Calculated properties

Ga3Co6NbTa2 (space group Immm, No. 71); HSE03; magnetic moment per atom: 0.51 μ_B/atom
TiVO3 (space group R3c); vdW-DF-cx (remark: not the ground state); magnetic moment per atom: 0.50 μ_B/atom
Mn3Mg3Se4Te2 (space group P3m1, No. 156), on the lattice of Mg3Zn3Se4Te2; r2SCAN+rVV10; magnetic moment per atom: 1.25 μ_B/atom
AgCo2Y (space group P4/mmm, No. 123), on the lattice of ScCo2Ag; HSE; magnetic moment per atom: 0.45 μ_B/atom
ThCr2Si2-type Co2LaP2, at 6 GPa; HSE; magnetic moment per atom: 0.33 μ_B/atom; vs experiment: Co2LaP2 (I4/mmm) at ambient pressure: saturation moment per atom 0.16 μB
Zn3Pd2Ti (space group P4mm, No. 99); rVV10; magnetic moment per atom: 0.09 μ_B/atom
PdGdSb (space group F-43m, No. 216); r2SCAN+SOC; magnetic moment per atom: 2.33 μ_B/atom
L12 GaFe3 (space group Pm-3m, No. 221), +1.5% shear strain between [001] and [110]; rMS-RPBEl; magnetic moment per atom: 1.78 μ_B/atom
GaMnGe (space group P4/nmm, No. 129), -2.4% uniaxial strain along [100]; DFT-LDA; magnetic moment per atom: 0.66 μ_B/atom; vs experiment: unstrained GaMnGe (P4/nmm): saturation moment per atom 0.5533 μB (4.2 K, saturation magnetization)
ErMnIr4 (space group F-43m), on the lattice of ErMnCo4; GGA-PBEsol; magnetic moment per atom: 1.15 μ_B/atom
BaFeTeO6 (space group P312); r2SCAN+rVV10; magnetic moment per atom: 0.44 μ_B/atom
NiPtCo2Cu2 (space group P4/mmm, No. 123), +1% biaxial strain in the (001) plane, other dimensions held; r²SCAN; magnetic moment per atom: 0.75 μ_B/atom
CoC2N2S2 (space group C2/m, No. 12), at 2 GPa; revTPSS; magnetic moment per atom: 0.30 μ_B/atom
MoZr2TiN4 (space group P3m1, No. 156); r²SCAN; magnetic moment per atom: 0.19 μ_B/atom
nickel(II) orthosilicate spinel; AM05; magnetic moment per atom: 0.57 μ_B/atom
Ga4Mn (space group Im-3m, No. 229); vdW-DF2; magnetic moment per atom: 0.00 μ_B/atom
Mn3FeRu2Ni3Ga3 (space group Imm2); optB88-vdW; magnetic moment per atom: 1.01 μ_B/atom
GaCo2Y3 (space group P4/mmm, No. 123), -1.5% biaxial strain in the (001) plane; AM05 (remark: doubtful); magnetic moment per atom: 0.15 μ_B/atom
AuMnSb (space group P4/nmm); HSE (remark: not the ground state); magnetic moment per atom: 1.60 μ_B/atom
ErSi2 (space group P6/mmm); PBEsol+U (remark: not the ground state; doubtful: the run may have ended in a false, metastable or unconverged electronic or spin state); magnetic moment per atom: 0.70 μ_B/atom
CoMn2Ge (space group F-43m, No. 216), +1.5% shear strain between [110] and [001]; GGA-PBEsol (remark: doubtful); magnetic moment per atom: 0.75 μ_B/atom; vs experiment: unstrained CoMn2Ge (F-43m): saturation moment per atom 0.7475 μB (polycrystal, 5 K, SQUID)
Pd2RuCoSi2 (space group P-4m2, No. 115); HSE12s; magnetic moment per atom: 0.45 μ_B/atom
VO2 (space group P63mc); r2SCAN+D3(BJ); magnetic moment per atom: 0.33 μ_B/atom
iron dioxide (FeO2) (space group P4_2nm, No. 102), +1.6% uniaxial strain along [100]; mTASK; magnetic moment per atom: 0.00 μ_B/atom